Calculated properties

[r²SCAN] InSb-IV in Cmcm, orthorhombic, -1.2% uniaxial strain along [001] (remark: doubtful: it relaxed to a cell whose proportions differ from the given one's by over 8%; without LO-TO splitting): highest zone-center phonon = 161 cm-1 [observed: unstrained InSb (zinc blende, F-43m): highest zone-centre phonon = 180 cm⁻¹ (Raman spectroscopy)]
[MS1] Ba2OsH6 in Fm-3m: formation energy = -0.59 eV/atom
[r²SCAN] Ti2Ru3Al in P4/mmm, +3.6% biaxial strain in the (001) plane, other dimensions held: mean distance to the nearest neighbour = 2.685 Å, shortest distance from Al to its first shell of neighbours = 2.689 Å, longest distance from Al to its first shell of neighbours = 2.689 Å
[r²SCAN] CsCdSb in P63/mmc, hexagonal: computed band gap = 0.40 eV
[GW (G0W0 from r2SCAN)] CdZnGeO4 in Imma, orthorhombic: computed smallest direct gap = 2.253 eV
[HSE06] CaNiAuSi2 in I-4m2: bulk modulus = 109 GPa
[PBEsol] MgSiAs2 in Pna21: static dielectric constant = 12.4
[HSE06] AlPO2S2 in P1, triclinic: computed smallest direct gap = 4.975 eV
[r²SCAN] LiNbO3-type ZnTiO3 in R3c, -3% uniaxial strain along [0001]: volume = 10.1 Å³/atom
[SG4] orthorhombic VIr, +2.4% uniaxial strain along [010]: lowest optical phonon at the zone centre (negative if imaginary) = 119.9 cm⁻¹
[BEEF-vdW] SrMg4Sc in F-43m, cubic, +2.4% uniaxial strain along [110], other dimensions held: computed band gap = 0.00 eV
[DSH] PNO in Cc, monoclinic: computed band gap = 8.61 eV
[HSE06+D3(BJ)] TiPtS4 in P-3m1, on the lattice of TiPtSe4 (remark: without LO-TO splitting): highest zone-center phonon = 354 cm-1
[r2SCAN+rVV10] Pt2Al in Cmc21: formation energy = -0.70 eV/atom [observed: Pt2Al (Pmma): formation enthalpy = -264 kJ/mol (quoted from the de Boer 1988 and Pretorius 1991 compilations)]
[PBEsol] CaMgO2 in P4/nmm, tetragonal: volume = 12.6 Å³/atom
[r2SCAN+rVV10] ordered MnRu2Al1.5In1.5 in I4/mmm, tetragonal, on the lattice of Mn2Fe4Al3In3: magnetic moment = 0.72 μB/atom
[PBEsol] Hf2ZrIr6Pt3 in C2/m, monoclinic, +1.5% biaxial strain in the (001) plane: density of states within about 0.4 eV of the Fermi level = 0.542 states/eV per atom, energy relative to the unstrained cell = 13.01 meV/atom, mean in-plane stress, positive in tension = 8.730 GPa
[PET-MAD-S 1.6 (machine-learned potential)] Ga2Al2PN3 in R3m: elastic constant C44 = 74.66 GPa, Poisson's ratio (Hill average) = 0.284, Vickers hardness (empirical estimate) = 12.20 GPa, longitudinal speed of sound in a polycrystal = 7.855 km/s, transverse speed of sound in a polycrystal = 4.313 km/s, elastic Debye temperature = 613.0 K
[r2SCAN+SOC] Zr2RuSi2 in Immm: density of states within about 0.2 eV of the Fermi level = 0.517 states/eV per atom
[r²SCAN] TaSiC2 in R3m, rhombohedral: density = 7.876 g/cm³, mean distance to the nearest neighbour = 1.961 Å, lattice constant a = 3.203 Å, mean distance from the Ta site to its 4 nearest neighbours = 2.079 Å
[PBEsol] Pt2AuCu5 in I4/mmm: resistivity at 300 K = 3.2 μΩ cm
[LDA] Pt5SnSi in P4/mmm: formation energy = -0.56 eV/atom
[PET-OMAD-S (machine-learned potential)] Ca2MgH6 in P-3m1, trigonal: lowest optical phonon at the zone centre (negative if imaginary) = -612.5 cm⁻¹
[r²SCAN] Y5RuAl4 in P4/mmm, tetragonal, on the lattice of Sc5RuAl4: density of states within about 0.2 eV of the Fermi level = 0.266 states/eV per atom